formula & symmetry & system & functional & remark & result & measured \\
\hline
KO3Br & R3m & neutral K vacancy, 45-atom cell, from the pure elements & r²SCAN+D4 & doubtful: it includes the strain energy of another functional's geometry & formation energy E_f 5.8 eV & - \\
SnSi3 & R3m & Sb substituting for Si (next to 3 Si and 1 Sn), 1 in 21 & SCAN & doubtful: it includes the strain energy of another functional's geometry & substitution energy 0.6 eV & - \\
Heusler VMn2Al & Fm-3m & (110) surface, 10.1 Å film & r²SCAN & doubtful & γ_surf 1.9 J m⁻² & - \\
C (carbon) & No. 69 & 2D form, 2L & LDA & - & E_vac − EF 4.5 eV & C (graphene, P63/mmc): work function 4.6 eV (monolayer) \\
AlGa2In2As5 & No. 160 & - & GGA-PBEsol & - & a-axis lattice constant 4.124 Å; c 50.61 Å; ρ 5.151 g/cm^3; mean NN distance 2.484 Å; shortest interatomic distance 2.443 Å & - \\
TiW2 & P-3m1 & - & GGA-PBE & - & N(E) within ~0.4 eV of EF 0.912 states/eV per atom & - \\
(10-10)-oriented wurtzite gallium(III) arsenide surface & No. 186 & d_slab = 10.4 Å & HSE06@PBE & - & E_vac − E_CBM 3.6 eV & GaAs (cubic, F-43m): electron affinity 4.07 eV \\
SnC3Si8 & Cm & - & r²SCAN & - & cell volume per atom 17 Å³ per atom & - \\
InGaAlSb3 & P3m1 & As substituting for Sb (next to 1 Al and 3 Ga), 1 in 12 & GGA-PBEsol & - & a-axis lattice constant 4.412 Å; c 10.78 Å; avg. dopant–NN distance (4 neighbors) 2.542 Å; change in average atomic volume -1.780 % & - \\
Al (aluminium) & - & (0001) thin film, approximately 12 Å thick & revPBE & - & E_vac − EF 4.0 eV & - \\
Ti2PbBaO6 & No. 107 & neutral Li in an interstitial position, 30-atom supercell & GGA-PBEsol & doubtful & total spin magnetic moment of the cell 0.004 Bohr magnetons; maximum local spin moment 0.077 Bohr magnetons & - \\
BiSb3Se2Te4 & Pm & - & rev-vdW-DF2 & doubtful: it includes the strain energy of another functional's geometry & heat of formation -0.2 eV per atom & - \\
MgZn2O3 & P3m1 & neutral Zn-on-Mg antisite (site 1 of 2), 36-atom cell, from the pure elements & r²SCAN & doubtful: it includes the strain energy of another functional's geometry & formation energy E_f 2.5 eV & - \\
ZnGeO3 (zinc metagermanate) & No. 12 & - & SCAN & doubtful: it includes the strain energy of another functional's geometry & heat of formation -1.7 eV per atom & - \\
(001)-oriented rock-salt indium(III) nitride surface & - & d_slab = 9.3 Å & LDA & - & N(E) within ~0.2 eV of EF 0.192 states/eV per atom & - \\
GeSi3O8 & P-4 & Sb substituting for Si (site 2 of 2), 1 in 6 & GGA-PBE & doubtful: it includes the strain energy of another functional's geometry & substitution energy 6.4 eV & - \\
(010)-oriented GaAlIn2P4 surface & No. 8 & d_slab = 8.1 Å & GGA-PBE & - & E_vac − E_CBM 4.0 eV & - \\
Ni2PtFe & No. 47 & - & PET-OMat-S (machine-learned potential) & - & minimum optical phonon frequency ω_min at the Γ point (imaginary modes negative) 113.2 1/cm & - \\
Ta2PdSe6 & - & Cl substituting for Se (site 3 of 3) in a sheet, 16.7% Cl & GGA-PBEsol & doubtful & E_vac − EF 4.8 eV & - \\
Sn4S5Se2Te & No. 8 & - & PET-MAD-S 1.6 (machine-learned potential) & - & Hill shear modulus 23.63 GPa; VRH-averaged elastic modulus E 59.72 GPa & - \\
(010)-oriented CuCoGeSi surface & No. 31 & d_slab = 16.9 Å & GGA-PBE & - & computed E_gap 0.0 eV & - \\
Cr2ZrN3 & No. 69 & - & WC & - & N(E) within ~0.4 eV of EF 0.332 states/eV per atom; maximum local spin moment 2.526 Bohr magnetons & - \\
IrTiO4 & No. 65 & neutral Ir monovacancy, 24-atom supercell & PBEsol+U & - & N(E) within ~0.4 eV of EF 0.517 states/eV per atom & - \\
rock-salt BaS & Fm-3m & (110) surface, 13.7 Å film & revPBE & doubtful: it includes the strain energy of another functional's geometry & γ_surf 0.6 J m⁻² & - \\